Crystal & Symmetry & System & Functional & Remark & Largest atomic spin magnetic moment [μB] & expt. \\
\hline
Sr3Cr2WO9 & P63/mmc & - & PBE+U & - & 2.850 & - \\
Sr2IrCoO6 & P-1 & - & PBE+U & - & 2.740 & - \\
manganese chromium oxide MnCr$_2$O$_4$ & #109 & +3% biaxial strain in (100), no Poisson relaxation & WC & - & 4.362 & - \\
Gd-Cu-Zn compound Gd$_2$Cu$_5$Zn$_2$ & #166 & - & PBE+U & - & 7.010 & - \\
magnesium manganese nickel oxide Mg$_6$MnNiO$_8$ & #123 & - & r2SCAN meta-GGA & - & 4.450 & - \\
nickel titanium lead oxide Ni$_4$TiPbO$_8$ & #216 & with the lattice vectors of Ni$_4$TiGeO$_8$ & DFT-LDA & - & 1.349 & - \\
orthorhombic CrAs & - & - & DFT (PBEsol) & - & 1.914 & ordered moment 1.7 μB (orthorhombic MnP-type, powder, for Cr, neutron diffraction) \\
Y-Fe-Al compound YFe$_2$Al$_3$ & #191 & - & DFT (PBE) & - & 1.600 & - \\
sodium iron vanadium oxide NaFeVO$_4$ & #63 & - & PBE+U & - & 3.730 & - \\
cesium yttrium chromium oxide CsYCrO$_4$ & #57 & - & PBE+U & - & 2.110 & - \\
europium copper silicide Eu$_2$Cu$_6$Si$_5$ & #139 & - & PBE+U & - & 6.660 & - \\
H4MnO2Br2 & C2/m & +3% uniaxial strain along [010] & LDA+U & not the ground state & 4.490 & - \\